DFT results

Within r2SCAN, YMn2Ga4 (I4/mmm) is found to have a volume of 16.7 A^3/atom.
Within r2SCAN, orthorhombic manganese monoboride (Cmcm) is found to have a volume of 8.3 A^3/atom. When MnB (Pnma) is measured, the volume is 8.59 Å³/atom (300 K, diffraction).
orthorhombic AuCaIn (Pnma) was studied in PBEsol, where its volume equals 23.3 A^3/atom. Experiment gives it a volume of 23.72 Å³/atom (diffraction).
Within PBEsol, tetragonal Ni4Ru8Ti3V (I4/mmm) is found to have a volume of 12.8 A^3/atom.
Within PET-OMat-S (machine-learned potential), monoclinic CsK3NiO4 (Cm) is found to have a volume of 20.8 A^3/atom.
rhombohedral Ag2CaGa (R-3m) was studied in PBEsol, where its volume equals 21.0 A^3/atom.
orthorhombic Mo3Pt5 (Cmmm) was studied in PET-OMAD-S (machine-learned potential), where its volume equals 14.9 A^3/atom.
cubic HfV (Pm-3m) was studied in PBEsol, where its volume equals 17.4 A^3/atom.
monoclinic AsPd3Se (C2/m) was studied in PET-OMAD-S (machine-learned potential), where its volume equals 17.5 A^3/atom.
Within PBEsol, monoclinic N4NbO2TaY2 (Pm) is found to have a volume of 12.8 A^3/atom.
tetragonal cesium strontium chloride was studied in PBEsol, where its volume equals 34.1 A^3/atom.
tetragonal TiW4 (I4/m) was studied in EAM (force field), where its volume equals 16.2 A^3/atom.
orthorhombic InRu3Sc2 (Cmmm) was studied in r2SCAN, where its volume equals 16.3 A^3/atom.
Within r2SCAN+rVV10, tetragonal CoNiSb2Zr2 (I-42d) is found to have a volume of 18.6 A^3/atom.
Within PBEsol, trigonal Ba3FeNb2O9 (P-3m1) is found to have a volume of 13.4 A^3/atom.
Within PBEsol, rhombohedral HfSb4Ta3 (R3) is found to have a volume of 19.9 A^3/atom.